DFT results

Crystal  Space group  Theory  Bulk modulus [GPa]  experiment
Pb2SSe  C2/m  PET-MAD-S 1.6 (machine-learned potential)  52  -
HfVN2  P-6  PET-OMat-S (machine-learned potential)  247  -
Zr$_3$Ge$_3$N$_8$  Imm2  DFT-PBEsol  182  -
indium phosphide  -  PBE+D3(BJ)  65  bulk modulus 71.1 GPa (zincblende, single crystal, 300 K, from measured elastic constants, ultrasonic wave velocities)
Ti$_3$SiS$_8$  R$\bar{3}$m  PET-OMAD-S (machine-learned potential)  52  -
Sn6SSe2Te3  C2/m  PET-OMat-S (machine-learned potential)  45  -
WC-type vanadium nitride  -  WC  360  VN (Fm-3m): bulk modulus 267.7 GPa (film, from elastic constants measured by line-focus acoustic microscopy)
CsGaF4  I-4m2  DFT-PBEsol  16  -